Calculated properties

TASK predicts that 3R-tungsten disulfide in No. 160 (+3% shear, axes [1-100] and [11-20]) has a hole mass (harmonic mean over directions) of 0.669 m_e. When WS2 (single layer, P63/mmc) is measured, the hole mass is 0.4 m_e (monolayer, film, 110 K, ARPES). r²SCAN predicts that TaWMo2C4 in P3m1 (-1% biaxial strain in the (0001) plane) has a strain normal to the (0001) plane of 0.380 %. r²SCAN gives B19 NbPt (+4.5% shear, axes [001] and [100]) a density of states within about 0.2 eV of the Fermi level of 0.825 states/eV per atom, a mean Fermi velocity of 4.072 10⁵ m/s, an energy relative to the unstrained cell of 10.84 meV/atom and a shear stress of 4.733 GPa. r²SCAN predicts that NbMo in No. 65 has an energy of formation of -0.09 eV per atom. vdW-DF-C09 gives TaV3O8 in R-3 an energy of formation of -2.64 eV per atom. PBEsol predicts that Mg2InN in No. 166 has a lowest optical phonon at the zone centre (negative if imaginary) of 44.71 cm⁻¹. rev-vdW-DF2 gives tantalum tetrachloride in No. 12 a mean electron mass of 2.07 electron masses. r²SCAN predicts that Ba2CaSb2 in P-3m1 has a mean electron mass of 0.40 electron masses. HSEsol predicts that Hf6CuAuAl4 in I4/mmm has a density of states within about 0.4 eV of the Fermi level of 0.553 states/eV per atom. HSE06 predicts that Hf2OCl5 in No. 139 ((001) in-plane biaxial strain of +2%) has a density of states within about 0.2 eV of the Fermi level of 0.269 states/eV per atom. r²SCAN predicts that CoNiW2P4 in No. 164 (pressurized to 1.5 GPa) has a density of states within about 0.2 eV of the Fermi level of 0.307 states/eV per atom. PET-OMat-S+D3(BJ) (machine-learned potential) predicts that C7H12Cl6N6O6 in No. 5 (pressurized to 1 GPa) (remark: without LO-TO splitting) has a top optical phonon of 3673 cm⁻¹.